DFT results

Formula & Symmetry & Case & Method & Remark & Result & measured \\
\hline
CdHgSeTe & R3m & (11-20) facet, thickness t = 4.5 Å & DFT (r2SCAN) & doubtful: it includes the strain energy of another functional's geometry & surface energy 0.18 J/m² & - \\
V2SeS & Pmmn & - & SevenNet-0 (machine-learned potential) & - & bulk modulus 96 GPa & - \\
matlockite (PbFCl) & - & (100) facet, thickness t = 6.0 Å & DFT-PBE & - & ionization potential 6.31 eV & - \\
NbP2 & C2/m & (100) surface, 7.7 Å film & DFT-PBEsol & - & work function 3.83 eV & - \\
GeSiO4 & Cmmm & (010) surface, 15.3 Å film & DFT (LDA) & doubtful: it includes the strain energy of another functional's geometry & surface energy 1.44 J/m² & - \\
zinc-blende InSb & F-43m & Si substituting for In, 1 in 16 & PET-OMat-S (machine-learned potential) & - & substitution energy 0.96 eV & - \\
perovskite KMgF3 & - & - & DFT (r2SCAN) & - & volume 12.5 Å³ per atom & volume 12.67 Å³/atom (diffraction) \\
rock-salt ZnO & Fm-3m & - & SevenNet-l3i5 (machine-learned potential) & - & highest zone-centre vibration of the computed cell 411.6 cm⁻¹ & - \\
BaGeF6 & R-3m & (11-20) facet, thickness t = 7.5 Å & HSE06@PBE & - & calculated smallest direct gap 8.081 eV & - \\
LiH2OBr & Cmcm & neutral Li vacancy (2-fold site), 40-atom cell & DFT (LDA) & doubtful: the moment doesn't fit the electron count, so bands are partly filled on this k-mesh & net spin moment of the cell 0.630 μB; largest spin moment on one atom 0.060 μB & - \\
rock-salt AgCl & Fm-3m & (001) surface, 10.9 Å film & PBE0@PBE & - & ionization potential 6.97 eV & AgCl (Fm-3m): ionisation energy 6 eV (photoemission threshold) \\
C14 TaFe2 & - & substitutional Nb impurity at the Ta site, substituted fraction x = 1/12 & DFT-PBE & - & density of states within about 0.4 eV of the Fermi level 1.296 states/eV per atom; spin polarisation near the Fermi level -9.73 %; net spin moment of the cell 25.35 μB; largest spin moment on one atom 1.368 μB & - \\
Co2CrSi & Fm-3m & neutral Cr-on-Co antisite, 32-atom cell, from the pure elements & SevenNet-l3i5 (machine-learned potential) & - & formation energy -0.02 eV & - \\
Mo3Al & Immm & (010) surface, 8.8 Å film & DFT-PBE & - & surface energy 2.38 J/m² & - \\
GeSi2N4 & Cc & neutral Si-on-Ge antisite, 28-atom cell, from the pure elements & MACE-MPA-0 (machine-learned potential) & - & formation energy -2.49 eV & - \\
FeB-type HfSi & - & (100) facet, thickness t = 6.9 Å & DFT (r2SCAN) & - & density of states within about 0.2 eV of the Fermi level 0.397 states/eV per atom & - \\